DFT results

As1 B4 N1 P2 (Pm) / r2SCAN / m_h* (harmonic average over directions) 0.306 m₀
Co2 Pb1 Sc1 (Fm-3m) / PBEsol (remark: without LO-TO splitting) / top zone-centre optical mode 244 cm⁻¹
ordered Al0.25In0.25Ga0.5P0.75As0.25 (Cm) / HISS / Γ-point frequency of the computational cell's topmost phonon branch 453.7 cm⁻¹ / ΔH_mix relative to In2Ga2P3As (Fmm2) and Al2Ga2P3As (Fmm2) -1.694 meV atom⁻¹
ordered Mg0.5Cd0.5Se (I41/amd) / PET-OMAD-S (machine-learned potential) / Γ-point frequency of the computational cell's topmost phonon branch 217.0 cm⁻¹
strontium disulfide (C2/c) / r2SCAN / theoretical band gap 1.80 eV; vs measured: SrS2 (C2/c): band gap = 2.47 eV (nanostructure, diffuse reflectance)
W1 Zr3 (Pm-3n) / r2SCAN / mean density of states in a window of roughly ±0.2 eV centred on E_F 1.578 states/eV per atom
Pb6 S1 Se5 (C2/m) / PBEsol / Debye characteristic temperature from elastic data 209.5 K
B3 C1 Ni8 (P422) / PBEsol / mean density of states in a window of roughly ±0.4 eV centred on E_F 0.613 states/eV per atom / Hill-averaged shear modulus G_H 93.90 GPa / modulus of elasticity (Hill average) 253.4 GPa / elastic stiffness constant C11 452.2 GPa / elastic stiffness constant C12 238.9 GPa / elastic stiffness constant C13 196.5 GPa
Pb2SnBr6 (R-3m), at 2 GPa / rSCAN / theoretical band gap 2.29 eV
Au1 Ga3 La1 (I4mm), at the lattice parameters of LaNiGa3 / PBEsol / mean density of states in a window of roughly ±0.2 eV centred on E_F 0.257 states/eV per atom / Drude ħω_p (rms average over x, y and z) 4.422 eV / in-plane Drude plasma frequency 4.459 eV / ω_p ∥ c 4.347 eV / orientationally averaged ρλ figure of merit 19.90 10⁻¹⁶ Ω m² / ab-plane ρ × λ 19.48 10⁻¹⁶ Ω m²
ordered MgS0.5Te0.5 (P3m1), uniaxial [0001] strain of -1% / PBEsol (remark: without LO-TO splitting) / top zone-centre optical mode 363 cm⁻¹
C1 Si3 (P-3m1) / PET-OMAD-S (machine-learned potential) / Hill-averaged shear modulus G_H 50.96 GPa / modulus of elasticity (Hill average) 133.2 GPa / elastic stiffness constant C11 144.2 GPa / elastic stiffness constant C12 81.37 GPa / elastic stiffness constant C13 80.65 GPa / elastic stiffness constant C33 310.3 GPa